With DFT (PBE), we obtain for BaLi4Te3 [R-3m] a calculated Eg (direct) of 2.46 eV.
Calculations on orthorhombic TaNaO3 [Pnma] with r2SCAN meta-GGA yield a volume of 11.7 Å^3/atom. When it is measured, the volume is 12.54 Å³/atom (diffraction).
Calculations on BaCsCl3 [Cmcm] with HSE06 hybrid DFT yield a calculated band gap Eg of 6.51 eV.
Calculations on Cu2Nb7Ti5 [P4mm] with r2SCAN meta-GGA yield a calculated band gap Eg of 0.00 eV.
Calculations on CsCuCl5 [C2/c] with DFT (PBE) yield a formation energy of -0.83 eV atom⁻¹.
Calculations on C40 VSi2 with r2SCAN meta-GGA yield a rigidity modulus of 162.6 GPa and an elastic modulus (E) of 379 GPa. In the lab, it shows a shear modulus of 147.9 GPa (single crystal, Hill average of measured single-crystal elastic constants) and a Young's modulus of 342.6 GPa (single crystal, Hill average of measured single-crystal elastic constants).
With DD-r2SCANH with spin-orbit coupling, we obtain for Au2BaSe2 [C2/m] a calculated band gap Eg of 1.41 eV.
Calculations on Bi2GeTeO8 [P-1] with r2SCAN meta-GGA yield a net spin moment of 0.00 μ_B/atom.
With r2SCAN meta-GGA, we obtain for CuS2 [R-3m] a volume of 17.2 Å^3/atom. Experiment gives CuS2 (P21) a volume of 15.50 Å³/atom (293 K, diffraction).
Calculations on WVRbCl6 [P3m1] with r2SCAN+U yield a crystal density of 3.34 g cm⁻³.
With r2SCAN meta-GGA, we obtain for O'3-NiNaO2 a crystal density of 4.83 g cm⁻³, a formation energy with respect to competing phases of -35 meV per atom and an atomisation energy per atom of 4.26 eV atom⁻¹. When it is measured, the density is 4.72 g/cm³ (monoclinic low-temperature form).
Calculations on Li7N2F [Cmmm] with r2SCAN meta-GGA yield a volume of 10.3 Å^3/atom.
With r2SCAN meta-GGA, we obtain for NbTiO4 [Cmmm] a volume of 11.1 Å^3/atom.
Calculations on zinc-blende AlSb with DFT (PBE) yield a volume of 30.2 Å^3/atom. Experimentally, it has a volume of 28.86 Å³/atom (diffraction).
With r2SCAN+U, we obtain for BaFeSi2O6 [P4/m] a volume of 14.7 Å^3/atom.
Calculations on FeNi2F6 [P4_2/mnm] with r2SCAN+U yield a net spin moment of 0.00 μ_B/atom.